| compound | symmetry | system | lab value | method | remark | result |
|---|---|---|---|---|---|---|
| magnesium sesquicarbide | C2/m | - | - | r2SCAN meta-GGA | - | volume 10.8 Å³ per atom |
| ordered AlP₀.₆As₀.₄ | C2 | - | - | GFN1-xTB (tight binding) | - | lowest optical phonon at the zone centre (negative if imaginary) 103.1 cm⁻¹ |
| cesium azide | P4/mmm | - | CsN3 (I4/mcm): formation enthalpy = -9.92 kJ/mol, or -0.0257 eV/atom | PET-OMat-S (machine-learned potential) | - | formation energy -0.23 eV per atom |
| BiAgBa | P6₃/mmc | - | - | HISS | - | calculated band gap 0.27 eV |
| Mg5Ni | P4/mmm | - | - | EAM (force field) | doubtful: it relaxed to a cell whose proportions differ from the given one's by over 8%; without LO-TO splitting | highest zone-center phonon frequency 270 cm⁻¹ |
| Ge₂C₃ | I4̄m2 | - | - | MACE-MPA-0 (machine-learned potential) | - | formation energy 0.66 eV per atom |
| lanthanum ferrite | Imma | - | LaFeO3 (Pnma): volume = 12.10 Å³/atom (50 K, diffraction) | HISS | doubtful | volume 12.1 Å³ per atom |
| LiCsS | R3̄m | - | - | DFT (PBEsol) | without LO-TO splitting | highest zone-center phonon frequency 423 cm⁻¹ |
| PbSnCa₆NF | F4̄3m | - | - | mBEEF | - | mean electron effective mass 0.10 electron masses |
| VCu₃O₃Te | R3m | - | - | LDA+U | - | static dielectric constant 7.3 |
| elpasolite GaKRb₂F₆ | Fm3̄m | - | - | r2SCAN meta-GGA | - | volume 17.0 Å³ per atom |
| silver aluminum sulfide | P4̄m2 | P = 1.5 GPa | AgAlS2 (P3m1) at ambient pressure: volume = 18.14 Å³/atom (diffraction) | BEEF-vdW | - | volume 21.5 Å³ per atom |
| ordered Ge₀.₅Si₂.₅C | Pmm2 | under uniaxial strain of +3.6% in the [100] direction, other dimensions fixed | - | HISS | - | lowest optical phonon at the zone centre (negative if imaginary) 121.0 cm⁻¹ |
| Hf2TiO6 | P-3m1 | - | - | rVV10 | - | lowest optical phonon at the zone centre (negative if imaginary) -235.3 cm⁻¹ |
| Ba2HgO2Br2 | C2/m | +1.2% uniaxial strain along [001] | - | DFT (PBEsol) | - | lowest optical phonon at the zone centre (negative if imaginary) 60.22 cm⁻¹; mean electronic relative permittivity 4.012; long-wavelength refractive index (mean over directions) 2.003 |
| InBiSb₂S₆ | R3m | - | - | DFT-LDA | - | volume 22.9 Å³ per atom |
| Rh₃Ti₂Y | P4/mmm | in the YHf₂Rh₃ lattice | - | MS-B86bl | doubtful | density of states within about 0.2 eV of the Fermi level 0.743 states/eV per atom |
| Ni₂IrNb₃ | P4/mmm | in the Nb₃IrPt₂ lattice | - | HSE06 hybrid DFT | - | density of states within about 0.2 eV of the Fermi level 0.688 states/eV per atom |
| CuIrLaCa | Amm2 | - | - | r2SCAN meta-GGA | - | electron-phonon coupling constant λ 0.308; electrons' mean free path at 300 K 7.312 nm |
| D019 GaFe₃ | - | - | - | r2SCAN meta-GGA | - | lowest optical phonon at the zone centre (negative if imaginary) 91.39 cm⁻¹ |
| Zn₃CdMgO₅ | Imm2 | - | - | DFT-LDA | - | volume 12.1 Å³ per atom |
| ScK₂CsP₂O₈ | P3̄m1 | uniaxial [112̄0] strain of -2.4% | - | r2SCAN meta-GGA | - | calculated band gap 4.92 eV |
| Zn₄YMg₃ | P4/mmm | - | - | HSE06 hybrid DFT | - | density of states within about 0.2 eV of the Fermi level 0.377 states/eV per atom |
| ZrLiCsF₆ | P312 | - | - | HSE06 hybrid DFT | - | calculated smallest direct gap 9.191 eV |